Calculated properties

crystal  space group  system  expt.  theory  result
ZnMnGeO4  Pnma  -  -  r2SCAN+U  compression modulus 128 GPa
yttrium indium oxide (Y6In3O2)  I4/mmm, tetragonal  -  -  r²SCAN  theoretical density 5.58 g/cm3; signed distance to the hull of all other phases (positive above) 88 meV per atom; cohesive energy 4.91 eV atom⁻¹; electronic density of states at the Fermi level N(E_F) 0.41 per eV per atom
calcium magnesium fluoride (CaMg2F6)  C2/m, monoclinic  -  -  r²SCAN  theoretical density 2.87 g/cm3; signed distance to the hull of all other phases (positive above) 41 meV per atom; cohesive energy 5.13 eV atom⁻¹
MnCoGe  Pnma  -  ordered moment 3.54 μB (for Mn, 1.2 K, neutron powder diffraction), net moment 1.29 μB/atom  r²SCAN  maximum local magnetic moment 3.54 Bohr magnetons; volume magnetization μ_0M 1.20 T; absolute spin polarisation at the Fermi level 85 %; energy of the lowest non-ferromagnetic order relative to the ferromagnetic state 52 meV per magnetic atom
CaCu2O4  I41/a  -  -  r2SCAN's bands fitted to HSE06's (with spin-orbit coupling)  bandgap of the input band structure (HSE06 with SOC) 2.25 eV
CuAlTeSe  Cc, monoclinic  -  -  r²SCAN  magnetization M 0.0 μB per atom
lanthanum bismuth oxide (La3BiO6)  C2/m, monoclinic  -  -  r²SCAN  magnetization M 0.0 μB per atom
Zr3AlO  Pm-3m  -  -  r²SCAN  formation energy per atom -1.3 eV atom⁻¹
Te2Se3Br  P-1, triclinic  -  -  perturbation theory (r2SCAN)  ε_∞ (AMSET input) 11.3
Ag2HgGeTeSe3  Cm  start: HSE06, carriers: electrons  -  G0W0@HSE06, with spin-orbit coupling where it matters, averaged at 300 K  average electron effective mass (G0W0) 0.09 m_e
Sc6AsS3  C2/m, monoclinic  -  -  r²SCAN  modulus of elasticity in shear 49 GPa; Young's modulus of elasticity 122 GPa
Sr2CoWO6  C2/m  -  -  r2SCAN+U  magnetization M 0.0 μB per atom
AlGeTe3  P-31m  -  -  r²SCAN  high-frequency relative permittivity 10.48
HfTi2N2  Immm  -  -  r2SCAN+rVV10, from the optical spectrum  Drude plasma frequency 4.13 eV
nickel titanium fluoride (NiTiF6)  R-3, rhombohedral  (0001)-oriented surface  -  r²SCAN  surface energy 0.5 J/m2
Hf4C3N  R-3m  -  -  Ziman's formula (on r2SCAN's electron-phonon coupling, with PBEsol's spin-orbit correction)  d ln ρ_e-ph/dT at T = 300 K (r2SCAN, SOC-corrected where applicable) 0.488 % per K
GeSb4S7  P-3m1, trigonal  -  -  r2SCAN+rVV10  modulus of elasticity in shear 24 GPa; Young's modulus of elasticity 61 GPa
YRhGa  Pnma  -  -  PBEsol with the coupling to phonons  electronic specific heat coefficient γ 6.83 mJ/(mol K²)
GeSiO4  I-4  -  -  HSE06  κ_L along a at 300 K (HSE06, BTE) 11.74 W m⁻¹ K⁻¹; HSE06 phonon thermal conductivity in the b direction at 300 K from Boltzmann transport theory 11.74 W m⁻¹ K⁻¹; HSE06 lattice thermal conductivity κ_lat in the c direction at 300 K from the phonon Boltzmann equation 8.42 W m⁻¹ K⁻¹; MFP below which phonons contribute 50% of κ_lat at 300 K (HSE06, BTE) 16.9 nm; average lattice thermal conductivity without isotope scattering at 300 K from the Boltzmann transport equation using HSE06 10.71 W m⁻¹ K⁻¹; τ_4ph⁻¹/τ_tot⁻¹ for heat-carrying phonons at T = 300 K (HSE06, Boltzmann equation) 41.0 %
sodium aluminum fluoride (NaAlF4)  Cmcm, orthorhombic  -  -  r2SCAN+rVV10  magnetization M 0.0 μB per atom
Ag2CdSiSe3S  Cm, monoclinic  -  -  HSE06  computed minimum direct band gap 1.59 eV; computed E_g^SOC 1.47 eV
cristobalite-type BAsO4  I-4, tetragonal  -  -  r²SCAN  lattice thermal conductivity along the a axis at 300 K from the Boltzmann transport equation with r2SCAN 42.59 W m⁻¹ K⁻¹; κ_lat,b (300 K, BTE, r2SCAN) 42.59 W m⁻¹ K⁻¹; lattice thermal conductivity κ_L in the c direction at 300 K from the phonon BTE with the r2SCAN functional 35.66 W m⁻¹ K⁻¹; r2SCAN BTE mean free path Λ_50 at 50% thermal conductivity accumulation at 300 K 77.8 nm; Tr(κ_L)/3 of the isotopically pure material at 300 K (BTE, r2SCAN functional) 40.38 W m⁻¹ K⁻¹; Γ_4ph/Γ_total of heat-carrying phonons at 300 K (r2SCAN, BTE) 10.8 %
LiAlTiO4  Imma  -  -  r²SCAN  compression modulus 153 GPa
D023 ZrAl3  I4/mmm  -  formation enthalpy -196 kJ/mol (Knudsen effusion)  r²SCAN  formation energy per atom -0.5 eV atom⁻¹